At the MACE-MPA-0 (machine-learned potential) level, hexagonal NbMoN2 (space group P-6m2) shows an isotropic shear modulus μ (Hill approximation) of 139.1 GPa, a VRH-averaged elastic modulus E of 367.1 GPa, a second-order elastic constant C11 of 504.0 GPa, a second-order elastic constant C12 of 255.1 GPa, a second-order elastic constant C13 of 249.2 GPa and a second-order elastic constant C33 of 539.2 GPa.

According to PET-OMat-S (machine-learned potential), InBi (space group P4/nmm) has an isotropic shear modulus μ (Hill approximation) of 11.22 GPa, a VRH-averaged elastic modulus E of 30.73 GPa, a second-order elastic constant C11 of 58.38 GPa, a second-order elastic constant C12 of 34.67 GPa, a second-order elastic constant C13 of 33.17 GPa and a second-order elastic constant C33 of 41.00 GPa.

According to MACE-MPA-0 (machine-learned potential), monoclinic TaNbSe5 (space group P2/m) has an isotropic shear modulus μ (Hill approximation) of 5.82 GPa and a VRH-averaged elastic modulus E of 12.81 GPa.

At the AM05 level, antifluorite dimagnesium stannide (on the lattice of Mg2Pb) shows an isotropic shear modulus μ (Hill approximation) of 24.55 GPa, a VRH-averaged elastic modulus E of 59.70 GPa, a second-order elastic constant C11 of 63.20 GPa, a second-order elastic constant C12 of 20.97 GPa, a second-order elastic constant C44 of 27.14 GPa and a Voigt-Reuss-Hill Poisson ratio ν_VRH of 0.216. Experiment gives unstrained Mg2Sn (Fm-3m) a shear modulus of 34.2 GPa (Voigt average from measured stiffnesses), a C11 of 82.4 GPa (sound velocities), a C12 of 20.8 GPa and a C44 of 36.6 GPa.